{"formula": "FeIn(BO3)2", "sg": "R-3", "xc": "PBEsol+DMFT at 600 K with no U on the anions, paramagnetic, at long wavelengths", "long-wavelength refractive index from DMFT": 1.89}
{"formula": "aragonite-type LaBO3", "xc": "r2SCAN+rVV10", "calculated density [g/cc]": 5.37, "energy relative to competing phases [meV/atom]": -81, "cohesive energy Ec [eV atom⁻¹]": 7.18, "experimental value": "LaBO3 (high-temperature monoclinic, P21/m): density 5.06 g/cm³ (directly measured density)"}
{"formula": "NbAs2", "sg": "C2/m", "case": "(40-1) surface", "xc": "r2SCAN meta-GGA", "work function Φ [eV]": 5.0}
{"formula": "orthorhombic In2CuCa", "sg": "Cmcm", "xc": "DFT (PBEsol)", "heat of formation [eV atom⁻¹]": -0.4}
{"formula": "rhombohedral CuSiAsS", "sg": "R3m", "xc": "HSE06 hybrid DFT", "ω_max(Γ) in HSE06 without LO-TO splitting [1/cm]": 579, "HSE06 integrated intensity of the strongest infrared band [km/mol per formula unit]": 403, "HSE06 total integrated infrared absorption intensity per unit volume [km/mol per Å³]": 10.54, "HSE06 IR intensity ratio I_max/ΣI [%]": 50, "ν (strongest IR line, HSE06) [1/cm]": 378}
{"formula": "monoclinic CrNaP2O7", "sg": "C2", "xc": "r2SCAN+U", "heat of formation [eV atom⁻¹]": -2.5}
{"formula": "Cd3BeTe4", "sg": "I-42m", "xc": "r2SCAN meta-GGA", "modulus of rigidity [GPa]": 18, "tensile modulus [GPa]": 49}
{"formula": "monoclinic TiMgLa2O6", "sg": "P2_1/c", "case": "temperature: 300, grain: 20, mass of: La, mass: 40.0", "xc": "Boltzmann equation in r2SCAN, with La's mass set to 40", "average lattice thermal conductivity at 300 K (BTE, r2SCAN) with the atomic mass of one element changed [W m-1 K-1]": 5.74, "largest eigenvalue of κ_lat (r2SCAN, phonon BTE, T = 300 K, one element's mass altered) [W m-1 K-1]": 6.35, "lattice thermal conductivity along the least conductive direction at 300 K (BTE, r2SCAN, one element's atomic mass modified) [W m-1 K-1]": 5.27, "lattice thermal conductivity anisotropy κ_max/κ_min at 300 K with one element's mass changed (BTE, r2SCAN)": 1.20, "orientationally averaged lattice thermal conductivity κl at 300 K with monoisotopic elements and mass substitution on one species (Peierls–Boltzmann equation, r2SCAN) [W m-1 K-1]": 5.75, "mean phonon Γ/ω at 300 K (r2SCAN BTE, atomic mass of one species altered) [%]": 2.30}
{"formula": "zinc-blende CdTe", "sg": "F-43m", "xc": "HSE06 hybrid DFT", "ω_max(Γ) in HSE06 without LO-TO splitting [1/cm]": 135, "HSE06 integrated intensity of the strongest infrared band [km/mol per formula unit]": 248, "HSE06 total integrated infrared absorption intensity per unit volume [km/mol per Å³]": 3.49, "HSE06 IR intensity ratio I_max/ΣI [%]": 100, "ν (strongest IR line, HSE06) [1/cm]": 135, "experimental value": "highest zone-centre phonon 141 cm⁻¹ (Raman scattering)"}
{"formula": "cubic Al2Nb3N (1 0 0)", "sg": "P4_132", "xc": "r2SCAN meta-GGA", "γ_surf [J/m2]": 2.5}
{"formula": "orthorhombic HgAgAsO4 (1 1 1)", "sg": "Cmcm", "xc": "r2SCAN meta-GGA", "γ_surf [J/m2]": 0.4}
{"formula": "orthorhombic Al2Sr3N4", "sg": "Pnna", "xc": "HSE06 hybrid DFT", "heat of formation [eV atom⁻¹]": -1.0}
{"formula": "orthorhombic AlPtY", "sg": "Pnma", "xc": "Eliashberg theory (on r2SCAN's linear response, with PBEsol's spin-orbit correction)", "electron–phonon coupling constant times mean square phonon energy (r2SCAN, including any spin–orbit correction) [meV²]": 123, "ω_log (r2SCAN, with any SOC correction) [meV]": 12.8}
{"formula": "monoclinic CuPtTb2", "sg": "P2_1/m", "xc": "r2SCAN meta-GGA", "modulus of rigidity [GPa]": 28, "tensile modulus [GPa]": 76}
{"formula": "tetragonal Ni5La2C3", "sg": "P4/mbm", "xc": "r2SCAN meta-GGA", "remark": "only rough, in a semimetal", "ratio of the two largest principal plasma energies (smaller/larger)": 1}
{"formula": "orthorhombic Ti4BaO9", "sg": "Pmmn", "case": "temperature: 300, mass of: Ba, mass: 6.0", "xc": "Boltzmann equation in r2SCAN, with Ba's mass set to 6", "average lattice thermal conductivity at 300 K (BTE, r2SCAN) with the atomic mass of one element changed [W m-1 K-1]": 3.40, "largest eigenvalue of κ_lat (r2SCAN, phonon BTE, T = 300 K, one element's mass altered) [W m-1 K-1]": 4.63, "lattice thermal conductivity along the least conductive direction at 300 K (BTE, r2SCAN, one element's atomic mass modified) [W m-1 K-1]": 2.76, "lattice thermal conductivity anisotropy κ_max/κ_min at 300 K with one element's mass changed (BTE, r2SCAN)": 1.68, "orientationally averaged lattice thermal conductivity κl at 300 K with monoisotopic elements and mass substitution on one species (Peierls–Boltzmann equation, r2SCAN) [W m-1 K-1]": 3.41, "mean phonon Γ/ω at 300 K (r2SCAN BTE, atomic mass of one species altered) [%]": 4.00}